Calculated properties

SnPb5Se5Te (P3m1); optB88-vdW; calculated bandgap: 0.34 eV
C4H2N4S4 (C2/c), at 4.5 GPa; DD-RSH-CAM; calculated lowest direct bandgap: 5.244 eV
Mg2Mn2S3Se (R-3m); PET-OMat-S (machine-learned potential) (remark: not the ground state); formation energy: -0.92 eV per atom
TiSSe, ultrathin sheet, +2% in-plane uniaxial strain perpendicular to the shortest lattice vector; PBEsol (remark: without LO-TO splitting); highest phonon wavenumber at q = 0 (without LO–TO splitting): 364 cm^-1
BaCrS2O8 (R-3); HSE06; highest spin magnetic moment among all atomic sites: 3.706 Bohr magnetons
Lu2N (P6_3mc); PBEsol; D(E) averaged from about 0.2 eV below to about 0.2 eV above EF: 0.716 states/eV per atom
AgAl2Te4 (P-42m); r²SCAN+D4; atomic volume: 31.4 Å³/atom
In2Pb (Fm-3m); rSCAN (remark: doubtful: it includes the strain energy of another functional's geometry); formation energy: 0.09 eV per atom
TiCo (Pm-3m), -2% biaxial strain in the (110) plane; r2SCAN; total magnetic moment per atom: 0.45 μB/atom
AuPd4 (R-3m); EAM (force field); Hill-averaged shear modulus GH: 42.45 GPa; aggregate Young's modulus Y (VRH): 118.3 GPa; ΔE relative to I4/mmm: 6.63 meV/atom; Poisson's ratio (Hill): 0.393; speed of sound (longitudinal, polycrystalline): 4.211 km/s; transverse elastic wave velocity in the polycrystal: 1.765 km/s
TaV7 (I4/mmm), at 4 GPa; HSE06; calculated bandgap: 0.00 eV
B20 MnSi; EV93; total magnetic moment per atom: 0.50 μB/atom; vs measured: saturation moment per atom = 0.2 μB (cubic B20, single crystal, SQUID magnetometry)
Zr2VFe3 (R-3m), collinear up-up-down state; WC (remark: doubtful: it includes the strain energy of another functional's geometry); relative energy ΔE (FM start = 0): 45.14 meV per Fe atom
Li4MnNiGe2S8 (Amm2); PBEsol; formation energy: -0.74 eV per atom
HRhS2 (Pmn2_1), (010)-plane biaxial strain: -0.8%; r²SCAN+rVV10; atomic volume: 15.6 Å³/atom
Li3WO3H3 (R3); MACE-MPA-0 (machine-learned potential); C44: 10.45 GPa; Poisson's ratio (Hill): 0.322; speed of sound (longitudinal, polycrystalline): 4.445 km/s; transverse elastic wave velocity in the polycrystal: 2.276 km/s; ΘD (elastic): 345.0 K
RbCeS2 (R-3m), +2.25% shear strain between [11-20] and [0001]; PBEsol; ⟨dNN⟩: 2.933 Å; minimum distance from S to its nearest neighbors: 2.819 Å; maximum distance from S to its first-shell neighbors: 2.837 Å
CaRuCuSi2 (I-4m2), -0.5% biaxial strain in the (001) plane; HSE06; D(E) averaged from about 0.2 eV below to about 0.2 eV above EF: 0.445 states/eV per atom
SbTlF6 (R-3); LDA (remark: doubtful: it includes the strain energy of another functional's geometry); formation energy: -2.40 eV per atom
Sc2SSe2 (I4_1md), external pressure of 2 GPa; PBEsol; absorption edge at α = 10 μm⁻¹: 2.300 eV; reflectance at 589 nm: 27.93 %; index of refraction at 589 nm: 3.229; absorption index k at 589 nm: 0.188; index of refraction at 193 nm: 1.347; absorption index k at 193 nm: 1.300
Ag4Co (Ibam), under uniaxial strain of +0.75% in the [100] direction; r2SCAN; atomic volume: 16.6 Å³/atom
MnCo7 (P-6m2); MEAM (force field); C44: 67.30 GPa; Poisson's ratio (Hill): 0.322; speed of sound (longitudinal, polycrystalline): 5.824 km/s; transverse elastic wave velocity in the polycrystal: 2.984 km/s; ΘD (elastic): 446.1 K
SrTiN2O8 (C2/c); CAM-B3LYP; calculated bandgap: 6.98 eV
Na2FeSnSe4 (I-4); MACE-MPA-0 (machine-learned potential) (remark: not the ground state); Hill-averaged shear modulus GH: 5.32 GPa; aggregate Young's modulus Y (VRH): 14.83 GPa; C11: 47.70 GPa; C12: 25.27 GPa; C13: 25.72 GPa; C33: 20.91 GPa